Calculated properties

SnH3Cl (Cmc21) | PET-OMat-S+D3(BJ) (machine-learned potential) | mean atomic volume 17.6 Å^3/atom
intermetallic Ru4NiCu3Al8 (Amm2), biaxially strained by +1% in the (010) plane | DFT-r2SCAN | mean atomic volume 13.1 Å^3/atom
delafossite CuScO2 (R-3m), biaxially strained by +4.5% in the (0001) plane | DFT-PBEsol | mean atomic volume 13.4 Å^3/atom; vs experiment: unstrained CuScO2 (R-3m): volume = 12.75 Å³/atom (diffraction)
Sr3GeO5 (P-43m) | DFT-PBEsol | mean atomic volume 16.4 Å^3/atom
Co6ZrGe4Si2 (P-6m2) | DFT-r2SCAN | mean atomic volume 12.5 Å^3/atom
Ge3SnC4 (Pm) | DFT-PBEsol | mean atomic volume 14.0 Å^3/atom
chromium manganese arsenide (CrMnAs2) (Pmn21), biaxially strained by +0.5% in the (100) plane | DFT-PBEsol | mean atomic volume 13.8 Å^3/atom
CrV2CN2 (I4/mmm) | DFT-r2SCAN (remark: not the ground state; doubtful) | mean atomic volume 8.9 Å^3/atom
Rb2Ge3Te5 (C2/m) | DFT-r2SCAN | mean atomic volume 36.5 Å^3/atom
calcium hafnium zirconium oxide (Ca2Hf2ZrO8) (C2/m) | DFT-r2SCAN | mean atomic volume 14.1 Å^3/atom
intermetallic Ba4Pd (Fdd2) | MACE-MPA-0 (machine-learned potential) | mean atomic volume 54.6 Å^3/atom
InAuGeS4 (I-4) | PET-OMAD-S+D3(BJ) (machine-learned potential) | mean atomic volume 22.2 Å^3/atom
strontium zinc oxide (SrZnO2) (R-3m), biaxially strained by +1% in the (10-10) plane | DFT-HSE06 | mean atomic volume 19.2 Å^3/atom; vs experiment: unstrained SrZnO2 (Pnma): volume = 13.90 Å³/atom (diffraction)
AuTl (Pnma) | HISS (remark: doubtful: it relaxed to a cell whose proportions differ from the given one's by over 8%) | mean atomic volume 23.9 Å^3/atom
211 MAX phase AlTi2C, biaxially strained by +1.5% in the (10-10) plane | SevenNet-l3i5 (machine-learned potential) | mean atomic volume 14.3 Å^3/atom
Ni6Ru2Si3Ge (Pm), biaxially strained by -1% in the (100) plane | PET-MAD-S 1.6 (machine-learned potential) | mean atomic volume 11.6 Å^3/atom
barium strontium zirconium oxide (BaSrZr2O6) (R3m), under 20 GPa pressure | DFT-PBEsol | mean atomic volume 13.0 Å^3/atom
TiV2Ga3 (Cmmm) | DFT-r2SCAN | mean atomic volume 14.3 Å^3/atom
Ga2In4Sb3As3 (P-4m2) | PET-MAD-S 1.6 (machine-learned potential) | mean atomic volume 29.6 Å^3/atom
CO2 (P42/mnm), at 4 GPa | rev-vdW-DF2 | mean atomic volume 11.4 Å^3/atom; vs experiment: CO2 (Pa-3) at ambient pressure: volume = 14.82 Å³/atom (150 K, diffraction)
Zn4S3Te (R3m), under 6 GPa pressure | DFT-r2SCAN | mean atomic volume 20.1 Å^3/atom
VRuNiSi3 (Pmm2) | DFT-PBEsol | mean atomic volume 14.0 Å^3/atom
PtTiS2Se2 (P-3m1) | GFN1-xTB (tight binding) (remark: doubtful: it relaxed to a cell whose proportions differ from the given one's by over 8%) | mean atomic volume 17.7 Å^3/atom
Ni2Mo2Ge3Si (Pm) | DFT-PBEsol | mean atomic volume 14.5 Å^3/atom
Co2NiCu (P21/m), +1.5% uniaxial strain along [100] | PET-OMat-S (machine-learned potential) | mean atomic volume 11.1 Å^3/atom
lanthanum yttrium indium sulfide (La2YIn3S6) (C2/m) | DFT-HSE06 | mean atomic volume 27.9 Å^3/atom
La4PTe2S (P2/m) | DFT-PBEsol | mean atomic volume 28.9 Å^3/atom
cerium cobalt boride (CeCo3B2) (P6/mmm) | DFT-PBEsol | mean atomic volume 10.7 Å^3/atom; vs experiment: volume = 11.23 Å³/atom (diffraction)
Zn2Pb4Se3Te3 (C2/m), under 1.5 GPa pressure | SOGGA | mean atomic volume 26.2 Å^3/atom
AlAsS2 (P2/c), at 6 GPa | DFT-r2SCAN | mean atomic volume 18.2 Å^3/atom
intermetallic Hf2Ru3Ni4 (C2/m) | PET-OMat-S (machine-learned potential) | mean atomic volume 14.3 Å^3/atom
nickel aluminum phosphide (Ni12AlP3) (P4/mmm), biaxially strained by -0.8% in the (100) plane | DFT-HSE06 | mean atomic volume 10.3 Å^3/atom